{"compound": "LaLuAl₂O₆", "space_group": "I4̄2m", "system": "under biaxial strain of +1% in the (001) plane", "method": "r²SCAN", "(001) out-of-plane strain [%]": -0.735}
{"compound": "AgCu₂Al", "space_group": "P6̄m2", "method": "PET-OMat-S (machine-learned potential)", "isotropic shear modulus μ (Hill approximation) [GPa]": 38.90, "E_Hill [GPa]": 104.3, "elastic stiffness c11 [GPa]": 154.3, "elastic stiffness c12 [GPa]": 88.15, "elastic stiffness c13 [GPa]": 73.61, "elastic stiffness c33 [GPa]": 202.1}
{"compound": "Cu₂PbO₂", "space_group": "C2/c", "system": "+2.25% [001]/[010] shear strain", "method": "PW91", "theoretical VBM–CBM gap [eV]": 0.57, "measured": "unstrained Cu2PbO2 (C2/c): band gap = 1.7 eV (powder, optical measurement)"}
{"compound": "InSn", "space_group": "P3m1", "method": "DFT-LDA", "average DOS within approximately ±0.2 eV of the Fermi level [states/eV per atom]": 0.476, "average Fermi velocity [10⁵ m/s]": 10.02}
{"compound": "WAs", "space_group": "P6₃mc", "method": "r²SCAN", "average DOS within approximately ±0.2 eV of the Fermi level [states/eV per atom]": 0.893, "average Fermi velocity [10⁵ m/s]": 3.686}
{"compound": "In₃PSb₂", "space_group": "P3m1", "method": "GGA-PBEsol", "cell volume per atom [Å³ per atom]": 31.4}
{"compound": "Ti4Pt3NiGe4", "space_group": "R3m", "system": "+3% biaxial strain in the (0001) plane, other dimensions held", "method": "mBJ", "remark": "doubtful", "electron effective mass m* [m_0]": 2.76}
{"compound": "ZrNb₂N₃", "space_group": "P3̄m1", "method": "DFT-LDA", "average DOS within approximately ±0.2 eV of the Fermi level [states/eV per atom]": 0.441}
{"compound": "chromium thiobromide (CrSBr)", "system": "sheet, uniaxially strained in-plane by +2.4%, normal to a shortest lattice vector, remaining dimensions unchanged", "method": "r²SCAN", "avg. NN distance rNN [Å]": 2.429, "geometric thickness (center to center of the outermost atoms) [Å]": 5.574, "shortest Cr–neighbor distance in the first coordination shell [Å]": 2.387, "longest center-to-vertex distance in the Cr coordination polyhedron [Å]": 2.511}
{"compound": "Bi₃Cu₃Sn₂", "space_group": "Pmm2", "method": "vdW-DF-C09", "remark": "doubtful: it relaxed to a cell whose proportions differ from the given one's by over 8%", "average DOS within approximately ±0.2 eV of the Fermi level [states/eV per atom]": 0.427}
{"compound": "WMo₃S₈", "space_group": "P6̄m2", "system": "-0.75% [112̄0] uniaxial strain", "method": "PET-OMat-S+D3(BJ) (machine-learned potential)", "cell volume per atom [Å³ per atom]": 17.4}
{"compound": "CuIn", "space_group": "R3̄m", "system": "under 15 GPa pressure", "method": "PET-MAD-S 1.6 (machine-learned potential)", "cell volume per atom [Å³ per atom]": 15.3}